Within G0W0 with spin-orbit coupling, Ra₂MgTeO₆ (space group Fm3̄m) is found to have a computed band gap of 4.30 eV.
EuCl₂·2H₂O (space group C2/c) was studied in r2SCAN+D3, where its computed band gap equals 1.39 eV.
Within DFT-HSE06, Hg₃S₂F₂ (space group I2₁3) is found to have a computed band gap of 3.26 eV.
CuAu-ordered CuGaTe₂ was studied in r2SCAN+rVV10, where its computed band gap equals 0.14 eV. When CuGaTe2 (I-42d) is measured, the band gap is 1.24 eV (at about 300 K).
K4Sb3AsO12 (space group R-3m) was studied in DFT-HSE06, where its computed band gap equals 2.66 eV.
Na2BeAs2 (space group P-421m) was studied in HSEsol, where its computed band gap equals 1.12 eV.
Sr₂MgIrO₆ (space group I4/m) was studied in DFT-r2SCAN, where its computed band gap equals 0.36 eV.
Within HSEsol, Li₂PbF₆ (space group P321) is found to have a computed band gap of 5.75 eV.
AgAl(SeO₄)₂ (space group C2/m) was studied in DFT-r2SCAN, where its computed band gap equals 2.39 eV.
Within r2SCAN+rVV10, CdSe (space group Pm-3m) is found to have a computed band gap of 0.00 eV. Measurements on CdSe (hexagonal, P63mc) find a band gap of 1.75 eV.
Within DFT-r2SCAN, SrTa2O3(BO3)2 (space group R32) is found to have a computed band gap of 4.38 eV.
Within DFT-HSE06, RbCuMnTe₂ (space group I4̄m2) is found to have a computed band gap of 2.45 eV.
LiInS₂ (space group Pm) was studied in DD-RSH-CAM with spin-orbit coupling, where its computed band gap equals 3.07 eV. As measured, LiInS2 (orthorhombic, Pna21) has a band gap of 3.57 eV (direct).
SrAlBO₄ (space group P2₁/c) was studied in DFT-r2SCAN, where its computed band gap equals 5.47 eV.
Within GW (G0W0@r2SCAN), CaMgZnAs₂ (space group P3m1) (start: r²SCAN) is found to have a computed band gap of 1.76 eV.
Within HSE06+D3, Pt2SnS6 (space group P-31m) is found to have a computed band gap of 1.67 eV.